DFT results

formula & symmetry & case & method & remark & calculated lowest direct band-gap energy E$_{dir}$ [eV] & lab value \\
\hline
AlBAs2 & P-4m2 & +1% biaxial strain in the (001) plane, other dimensions held & RS-DDH & - & 1.278 & - \\
Cd$_5$HgSe$_4$Te$_2$ & P3m1 & under uniaxial strain of +4.5% in the [11$\bar{2}$0] direction, other dimensions fixed & r2SCAN & doubtful: the gap is so narrow that the bands may be crossed or inverted & 0.056 & - \\
La4Cu4O4SSe3 & P4mm & - & PBEsol & - & 1.444 & - \\
CuSi$_2$P$_3$ & Imm2 & at a pressure of 9 GPa & HSE06 & - & 0.154 & - \\
Rb$_2$Na$_2$HfTe$_4$ & C222 & - & MS0 & - & 2.301 & - \\
MgZnTe$_2$ & Pmc2$_1$ & biaxial ε$_∥$ = +1.2%, (100) plane & HSE06 & - & 2.430 & - \\
H$_2$GaBr$_5$ & P1 & - & DD-r2SCANH & - & 6.314 & - \\
Sn$_3$SSe$_5$ & R3 & +1.2% shear deformation between [1$\bar{1}$00] and [11$\bar{2}$0] & HSE06+D3(BJ) & - & 1.571 & unstrained Sn3SSe5 (alloy, P-3m1): optical gap = 1.41 eV (300 K, piezoreflectance) \\